First-principles data

Ga2CuAuSe4 in I-42m by HISS -> calculated energy gap 0.97 eV
Zn3CaSeTe3 in R3m by GW (G₀W₀@HSE06) -> calculated energy gap 2.72 eV
SnHf2GeO8 in C222 by DFT-PBEsol -> mean atomic volume 13.1 Å³/atom
WF3 (tungsten trifluoride) in C2/m, (001) biaxial strain, ε_∥ = +2.4%, ε_⊥ = 0 by HISS -> calculated energy gap 1.31 eV
Cd2KCsSPo2 in Cm, (001) plane strained biaxially by +3.6% by DFT-r2SCAN -> elastic strain energy 8.833 meV atom⁻¹, mean biaxial stress (tension positive) 1.001 GPa
CuK4RbSb2 in R-3m by r2SCAN+D3(BJ) (remark: doubtful: it includes the strain energy of another functional's geometry) -> ΔE_f -0.49 eV/atom
HfTiO4 in I41/amd by DFT-r2SCAN -> C44 20.27 GPa, Γ-point frequency of the computational cell's topmost phonon branch 929.8 cm-1, Poisson's ratio (Hill) 0.395, isotropic aggregate V_P 6.476 km s⁻¹, S-wave velocity of the polycrystalline material 2.702 km s⁻¹, θ_D from the mean sound velocity 396.8 K
PbKSeI in R3m by PET-MAD-S 1.6 (machine-learned potential) -> lowest zone-center optical phonon frequency (negative if imaginary) 48.75 cm-1, isotropic average of the lattice thermal conductivity tensor at room temperature 1.051 W/(m K), basal-plane (⊥ c) lattice thermal conductivity at room temperature 1.155 W/(m K), lattice thermal conductivity in the c direction at room temperature 0.842 W/(m K), lattice thermal conductivity (κ_xx + κ_yy + κ_zz)/3 at room temperature with one isotope per element 1.053 W/(m K)
AlN in Fm-3m, at 20 GPa by DFT (LDA) -> calculated smallest valence-to-conduction band gap at the same k-point 6.813 eV; vs observed: AlN (F-43m): smallest direct gap 5.93 eV (film, spectroscopic ellipsometry)
CdFr2H4 in I4/mmm, using the Fr2MgH4 cell parameters by DFT-r2SCAN -> calculated smallest valence-to-conduction band gap at the same k-point 2.311 eV
NbB3 in R-3m by DFT-PBEsol -> lowest zone-center optical phonon frequency (negative if imaginary) 225.0 cm-1
Ga7InSe6S2 in P3m1 by MACE-MPA-0+D3(BJ) (machine-learned potential) (remark: without LO-TO splitting) -> highest Γ-point phonon frequency 308 cm-1
AlHf2N3 in Immm by DFT-r2SCAN -> calculated energy gap 0.00 eV
KBC in P63/mmc by LAK -> reciprocal of the direction-averaged inverse hole effective mass 0.521 m_0
Cd3Mg2S5 in R3m, (0001) plane strained biaxially by +1.5% by MN15 -> calculated energy gap 3.99 eV
CuLaSb in I41md by MACE-MPA-0 (machine-learned potential) -> K_0 67 GPa